First-principles data

Formula & Space group & Method & Volume [Å³/atom] & experiment \\
\hline
nine-layer rhombohedral barium ruthenate & - & vdW-DF-cx & 13 & volume 13.78 Å³/atom (diffraction) \\
Sm2Mn3Sb4S12 & C2/m & optB86b-vdW & 21 & volume 22.05 Å³/atom (293 K, diffraction) \\